C6H5NO5S (P-1): calculated and measured properties

Volume
- measured: 10.46 Å³/atom (293 K, diffraction)
- calculated, r²SCAN+rVV10: 9.9 Å³/atom